| Formula | Symmetry | Case | Functional | Cell volume per atom [Å³ per atom] | lab value |
|---|---|---|---|---|---|
| La4RuCuI2 | #166 | - | r²SCAN | 32.2 | - |
| Ni2UO6 | #12 | - | r2SCAN+U | 10.8 | - |
| Li3AlF6 | R-3 | - | r²SCAN | 9.4 | - |
| PbF4 | #139 | - | r2SCAN+rVV10 | 14.1 | volume = 14.48 Å³/atom (diffraction) |
| CsYZnTe3 | #63 | - | r2SCAN+rVV10 | 35.6 | volume = 35.46 Å³/atom (153 K, diffraction) |
| LuYC2OBr2 | #8 | spin polarisation off | r2SCAN+rVV10 | 20.0 | - |
| Sr2Mg7As6 | #148 | - | r²SCAN | 23.9 | - |
| LiICl4 | #85 | - | r2SCAN+D4 | 26.4 | - |
| KNa2Ag2Cl5 | #71 | - | r²SCAN | 23.3 | - |
| K3V(O2)4 | #121 | - | r2SCAN+rVV10 | 13.8 | - |
| Ba(OH)Cl | #186 | - | r²SCAN | 22.1 | - |
| KTe3 | #63 | - | r2SCAN+rVV10 | 36.2 | - |
| Tl4O | P-3m1 | - | r2SCAN+rVV10 | 24.8 | - |
| Li2InGaO4 | Pc | - | r2SCAN+rVV10 | 11.6 | - |
| SrPtGa4Si2 | #166 | - | r2SCAN+rVV10 | 20.2 | - |
| Mg3Ag12Hg3Ga2 | R32 | - | GGA-PBEsol | 17.7 | - |